Q: What does BEEF-vdW give for MoZrGe2Sb2 in P4mm?
A: The mean atomic volume is 20 Å³/atom.

Q: What does r2SCAN give for Tl2SCl6 in Immm (remark: doubtful)?
A: The electron band mass is 0.56 m_e.

Task: estimate the r2SCAN result for AgCa in Cmcm (remark: without LO-TO splitting).
Answer: maximum zone-center phonon frequency (no LO-TO splitting) 178 cm⁻¹

Q: What does r²SCAN-L give for AgMgCl3 in P-31m?
A: The enthalpy of formation is -1.5 eV atom⁻¹.

Task: estimate the r2SCAN result for SrW2O6 in C2/m (-1% biaxial strain in the (001) plane).
Answer: lowest q = 0 optical phonon frequency ν_opt (minus sign if imaginary) 109.3 cm⁻¹

Task: estimate the SevenNet-0 (machine-learned potential) result for CdMg3 in Fm-3m (remark: without LO-TO splitting).
Answer: maximum zone-center phonon frequency (no LO-TO splitting) 195 cm⁻¹

Q: What does PET-OMAD-S (machine-learned potential) give for Sr in Fm-3m?
A: The mean atomic volume is 52 Å³/atom.
Experiment gives Sr (Fm-3m) a volume of 56.32 Å³/atom (diffraction).

Task: estimate the r²SCAN+D3(BJ) result for HfSnSe2Te2 in C2/m.
Answer: a-axis lattice constant 6.748 Å, lattice parameter b 3.892 Å, c-axis lattice parameter 12.96 Å, ρ_calc 6.931 g/cm3, average distance from each atom to its closest neighbor 2.800 Å and average distance from Hf to its 6 nearest neighbors 2.868 Å

Q: What does DD-RSH-CAM give for tetragonal hafnium(IV) oxide?
A: The calculated smallest direct gap is 7.399 eV.
Experimentally, HfO2 (phase not stated) has a smallest direct gap of 5.9 eV.

Q: What does r2SCAN give for zinc-blende MgSe in F-43m (+2.25% biaxial strain in the (111) plane)?
A: The lowest q = 0 optical phonon frequency ν_opt (minus sign if imaginary) is 260.4 cm⁻¹, the orientation-averaged phonon thermal conductivity at 300 K is 26.82 W/m·K, the lattice thermal conductivity κ_⊥ (normal to c) at 300 K is 27.19 W/m·K, the lattice thermal conductivity κ_L along c at 300 K is 26.08 W/m·K and the κ_l,avg (300 K, no isotope scattering) is 29.88 W/m·K.

Q: What does r²SCAN+D3(BJ)-ATM give for Cu3AsTe2Se2 in C2?
A: The enthalpy of formation is -0.1 eV atom⁻¹.

Q: What does HSE06 give for Zn5Cd2MgO8 in P3m1?
A: The calculated smallest direct gap is 1.827 eV.

Task: estimate the r2SCAN result for AgHTe in P2_1/m (remark: without LO-TO splitting).
Answer: maximum zone-center phonon frequency (no LO-TO splitting) 1828 cm⁻¹

Task: estimate the r²SCAN+D3(BJ) result for Al3GaP3Sb in R3m.
Answer: electron band mass 0.25 m_e

Q: What does vdW-DF3-opt1 give for GaInSeTe in P3m1?
A: The enthalpy of formation is -0.4 eV atom⁻¹.

Q: What does PBEsol give for Pt2Ta in Cmcm?
A: The density of states within about 0.2 eV of the Fermi energy is 0.445 states/eV per atom.